Q: What does r²SCAN give for magnesite (MgCO3) (space group R-3c)?
A: The K0 is 117 GPa.
When it is measured, the bulk modulus is 111 GPa (magnesite, single crystal, K0' = 4, high-pressure X-ray diffraction).

Q: What does r²SCAN give for YMn4Ga4Al4 (space group I4/mmm)?
A: The formation energy is -0.34 eV per atom.

Q: What does r²SCAN give for Li2Ga7 (space group R3m)?
A: The volume is 18.9 Å³ per atom.

Q: What does r²SCAN+DMFT at 600 K with a fixed double counting give for CaCu5-type GdFe5 (space group P6/mmm)?
A: The relative resistivity variation (assumed scattering rate 1/τ → 0.1/τ) is 8 %, the paramagnetic PF (DMFT, 600 K) is 0.1 μW/(cm K²) and the electronic contribution to the thermal conductivity of the paramagnetic phase at 600 K (DMFT) is 14.8 W/(m K).

Task: estimate the HSEsol result for α-Bi2O3 (space group P21/c).
Answer: volume 16.2 Å³ per atom
As measured, it has a volume of 16.47 Å³/atom (diffraction).

Task: estimate the r²SCAN+rVV10 result for the (110) surface of Rb3SbSe4 (space group Pnma).
Answer: specific surface energy 0.29 J m⁻²

Task: estimate the B3LYP, of the electrons alone, at long wavelengths result for ordered Mg0.5Cd0.25Zn0.25O (space group I-42m).
Answer: n_max − n_min 0.019 and refractive index (RI) 1.837

Task: estimate the Boltzmann equation in r²SCAN result for KNaSmTaO5 (space group P4/nmm).
Answer: r2SCAN BTE coherent share of κ_lat at 300 K 12.88 %, maximum-to-minimum directional phonon thermal conductivity ratio at 300 K from the r²SCAN functional 1.61, lattice thermal conductivity along the least conductive direction at 300 K (r2SCAN) 1.99 W/(m K), average frequency-normalised phonon broadening at 300 K at the r2SCAN level 4.3 % and κl,avg (300 K, phonon BTE, r2SCAN) 2.79 W/(m K)

Task: estimate the r²SCAN+U result for FePtSbO6 (space group P-31c).
Answer: volume 11.0 Å³ per atom

Task: estimate the an optimally tuned hybrid (PBE-based) result for BaCuScSe3 (space group Cmcm).
Answer: tuned fraction of short-range exact exchange 33.9 % and second central moment of the Wannier function used in the tuning procedure 2.69 Å²

Q: What does r²SCAN+rVV10 give for the (10-1) surface of YSb3Te6 (space group P21/m)?
A: The ionization potential (IP) is 4.31 eV.

Task: estimate the r²SCAN+rVV10 result for the (100) surface of tetragonal As2O5 (another cut).
Answer: specific surface energy 0.96 J m⁻²